1. FeSb2 (Pnnm), (010) surface, 6.4 Å film: GGA-PBEsol (remark: doubtful) density of states within about 0.2 eV of the Fermi level 0.682 states/eV per atom
2. (100) D022 titanium trialuminide surface, 3.8-Å-thick slab: GGA-PBEsol density of states within about 0.2 eV of the Fermi level 1.083 states/eV per atom
3. Pd2PtCo3O6, (100) film, about 13 Å thick (on the ordered crystal's own axes), with Se for the outermost O: DFT-LDA density of states within about 0.2 eV of the Fermi level 0.407 states/eV per atom
4. (010) MnP-type palladium monosilicide surface, 3.5-Å-thick slab: revPBE density of states within about 0.2 eV of the Fermi level 0.500 states/eV per atom
5. (10-11) trigonal PtNi2 surface (P-3m1), 4.3-Å-thick slab: GGA-PBEsol density of states within about 0.2 eV of the Fermi level 1.780 states/eV per atom, spin polarisation near the Fermi level -62.75 %, largest spin moment on one atom 0.827 μB
6. tetragonal TaNbC2 (P4/mmm): WC density of states within about 0.2 eV of the Fermi level 0.332 states/eV per atom, mean Fermi velocity 8.718 10⁵ m/s
7. trigonal GeSi2C2Sn (P3m1): DFT-LDA density of states within about 0.2 eV of the Fermi level 0.139 states/eV per atom, shear modulus (Hill average) 61.76 GPa, Young's modulus (Hill average) 159.1 GPa, elastic constant C11 203.1 GPa, elastic constant C12 67.94 GPa, elastic constant C13 77.34 GPa
8. HfZrSe4 (R-3m): r2SCAN meta-GGA density of states within about 0.2 eV of the Fermi level 0.219 states/eV per atom
9. (010) orthorhombic ZrTiN2 surface (Pmmn), 8.8-Å-thick slab: RPBE density of states within about 0.2 eV of the Fermi level 0.427 states/eV per atom
10. monoclinic Cr3Te4: GGA-PBE density of states within about 0.2 eV of the Fermi level 0.345 states/eV per atom, spin polarisation near the Fermi level 65.53 %, largest spin moment on one atom 3.753 μB; vs experiment: ordered moment = 2.68 μB (monoclinic, single crystal, for Cr, 3 K, field-dependent magnetization M(H))
11. trigonal TiW2 (P-3m1): GGA-PBEsol density of states within about 0.2 eV of the Fermi level 1.059 states/eV per atom, mean Fermi velocity 3.826 10⁵ m/s
12. 1T-titanium diselenide: r2SCAN meta-GGA density of states within about 0.2 eV of the Fermi level 0.242 states/eV per atom, mean Fermi velocity 3.949 10⁵ m/s